Benchmark for K2NaCa2TiSi7O19(OH) (P-1)

Density: calculated: r2SCAN 2.81 g/cm³ | measured: 2.82 g/cm³ (tinaksite)
Volume: calculated: r2SCAN 12.98 Å³/atom | measured: 12.91 Å³/atom (diffraction)